Computed values

Within r²SCAN, LaHg₅ (P6̄2m) is found to have a magnetic moment of 0.00 μB/atom.

Within r²SCAN, the (210) surface of TaNb6Ga (Pm-3) is found to have a work function of 3.82 eV.

AlGeTe3 (P-31m) was studied in HSE, where its magnetic moment equals 0.00 μB/atom.

CuBi (Pmma) was studied in r2SCAN+rVV10, where its elongation of the equilibrium shape equals 1.09, its flatness of the equilibrium shape equals 2.8, its share of the equilibrium shape on its main form of face equals 54 %, its mean surface energy of the equilibrium shape equals 0.46 J/m², its formation energy of a 5 nm particle equals 0.175 eV per atom and its sphericity of the equilibrium shape equals 0.78.

Within r2SCAN+rVV10, the (102) surface of MgCd3Te4 (I-42m) is found to have a surface energy of 0.40 J/m2.

A (110) slab of half-Heusler lanthanum platinum bismuthide (F4̄3m) was studied in r2SCAN+rVV10, where its surface energy equals 1.10 J/m2.

The (100) surface of HfTi7N8 (Fm-3m) was studied in r2SCAN+rVV10, where its surface energy equals 1.79 J/m2.

A neutral vacant O site (Va_O) in Ba₂BiSbO₆ (R3̄) was studied in r²SCAN, where its change of the net moment by a vacancy equals 0.00 μB.

Within r²SCAN, ThNi₅ (P6/mmm) is found to have a largest atomic moment of 0.40 μB, a magnetisation of 0.19 T, a size of the spin polarisation at Fermi level of 49 % and a lead of parallel spins over the best other order of 16 meV per magnetic atom.

Within r2SCAN+rVV10, Ac₃SnSe₂ (C2/c) is found to have a bulk modulus of 58 GPa.

When LuVO4 (I41/amd) is measured, the band gap is 3.87 eV (luminescence excitation spectra). Within G0W0 from r2SCAN, zircon-type LuVO4 (I41/amd) is found to have a computed band gap by G0W0 of 5.13 eV.

A (0001) slab of Bi₃Te₄ (R3̄m) was studied in rev-vdW-DF2, where its work function equals 4.59 eV.

As measured, PdSe (P42/mbc) has a volume of 19.50 Å³/atom (153 K, diffraction). PdSe (P42/m) was studied in r2SCAN+rVV10, where its volume equals 19.8 Å³/atom.

ErTa₇O₁₉ (P6̄c2) was studied in r²SCAN, where its shear modulus equals 60 GPa and its Young's modulus equals 163 GPa.

Within r2SCAN+rVV10, ZrAsTe (Immm) is found to have a shear modulus of 48 GPa and a Young's modulus of 117 GPa.

HfRh₂Sn₂ (Pmmn) was studied in r²SCAN, where its magnetic moment equals 0.00 μB/atom.